According to r²SCAN+rVV10, a BiLa3O2(1 0 3) slab (I4/mmm) has a specific surface energy of 0.89 J/m2.
According to r²SCAN, Lu2H3 (P42/mcm) has a net magnetic moment μ of 0.00 μB per atom.
According to r²SCAN+U, BaRu2O8 (C2/m) has a net magnetic moment μ of 0.00 μB per atom.
At the r²SCAN level, TlSe-type TlInS2 (I4/mcm) shows a B0 of 28 GPa.
According to r²SCAN, against HSE06's band edges, interstitial Li in scheelite-type BaMoO4 (I41/a) has a defect donor level below the conduction band edge of 1.63 eV and a deepest defect energy level (above the VBM or below the CBM, whichever is closer) of 1.63 eV.
At the r²SCAN level, a La2SbSn(1 1 1) slab (Cmcm) shows a specific surface energy of 0.63 J/m2.
According to GGA-PBEsol, O9Sr2V5 (P4/mmm) has a rigidity modulus of 131 GPa and a modulus of elasticity of 325 GPa.
According to r²SCAN, GaSr4Zn3 (Pmm2) has a rigidity modulus of 13 GPa and a modulus of elasticity of 35 GPa.
At the G0W0@r²SCAN level, Ruddlesden-Popper Sr3Fe2O6 (I4/mmm) (start: r²SCAN) shows a r2SCAN+G0W0 band gap of 2.75 eV, a smallest direct QP gap between same-spin bands from single-shot GW on r2SCAN of 2.90 eV, a CBM spin splitting (G0W0, r²SCAN starting point) of 0.00 eV and an energy separation between the spin-up and spin-down valence band maxima in single-shot GW starting from r2SCAN of 0.00 eV.
According to r²SCAN+D4, Li2C2N8·2H2O (P-1) has a ΔHf of -0.47 eV/atom.
At the the study of a defect (r²SCAN+rVV10, against HSE06's band edges) level, interstitial Co (Co_i) in wurtzite InSb shows a defect formation energy for a midgap Fermi level, minimized over the allowed atomic chemical potentials of 1.79 eV and a ΔEf of the interstitial (EF at mid-gap, μ of the pure element) of 1.79 eV.
According to r²SCAN, the (11-26) surface of V6MnGa (R-3m) has a specific surface energy of 2.58 J/m2.
According to r²SCAN, Nb3C2 (C2/m) has an atomic volume of 13.1 A^3/atom.
At the r²SCAN0 level, Hf5O36SbSr24 (P-3) shows a theoretical density of 5.99 g/cm3 and a decomposition energy (negative if stable) of 91 meV per atom.
In experiments on Cd (P63/mmc), the volume is 21.59 Å³/atom (diffraction). At the r²SCAN level, hcp Cd (spin polarization neglected) shows an atomic volume of 22.1 A^3/atom.
At the HSE level, Cu2ZnSnS4 (Pmn21) shows a calculated band gap of 1.34 eV.
At the r²SCAN level, a neutral O vacancy (VO) in Ba2MnO6Ru (C2/m) shows a total magnetic moment difference (cell with one vacancy minus perfect cell) of 1.98 μB.
At the r²SCAN level, CdGa4Sb4Te (R3m) shows a theoretical density of 5.57 g/cm3, a decomposition energy (negative if stable) of 22 meV per atom and an energy of cohesion of 2.77 eV/atom.
According to HSE, La3VSi6O18 (P1) has a calculated minimum direct band gap of 3.59 eV.
According to r²SCAN+rVV10, Ag3BiTe4 (C2/m) has a theoretical density of 7.96 g/cm3, a decomposition energy (negative if stable) of 42 meV per atom, an energy of cohesion of 2.85 eV/atom and a DOS at the Fermi level of 0.38 per eV per atom.
At the r²SCAN level, AlLaO4Ra (P212121) shows a calculated band gap of 4.94 eV.
At the r²SCAN level, perovskite-type BRh3Sc shows a ΔHf of -0.80 eV/atom.
According to r²SCAN+rVV10, S4Sc5Si (I4/m) (remark: 93% if the elements aren't told apart) has a percentage area of the main crystallographic form in the equilibrium habit of 59 %.
At the r²SCANh level, Ag8Hf4NbO32P7 (P1) shows a calculated band gap of 3.54 eV.
According to HSE, GeHf2O8Si (I-4) has a calculated band gap of 6.47 eV.
According to optB86b-vdW, Te2Ti3 (I4/mmm) has a theoretical density of 6.13 g/cm3, a decomposition energy (negative if stable) of 78 meV per atom and a DOS at the Fermi level of 0.88 per eV per atom.
According to r²SCAN, an AlCu4Y(1 0 0) slab (Cmmm) has a specific surface energy of 1.64 J/m2.
At the r²SCAN level, a neutral Ga vacancy (VGa) in rhombohedral perovskite GaLaO3 (gallium chemical potential at its upper limit) shows a defect formation enthalpy ΔHf of 9.07 eV.
At the r²SCAN+rVV10 level, the (110) surface of Al2IrO6 (P42/mnm) shows an E_vac − EF of 6.93 eV.
At the r²SCAN level, Ag2O4SiZn (Pc) shows an ε_elec from r2SCAN of 4.06.
According to r²SCAN, cubic AlKO2 has an ε_elec from r2SCAN of 2.49.
According to HSE, Y2Ge2O7 (P43212) has a ΔHf of -2.72 eV/atom.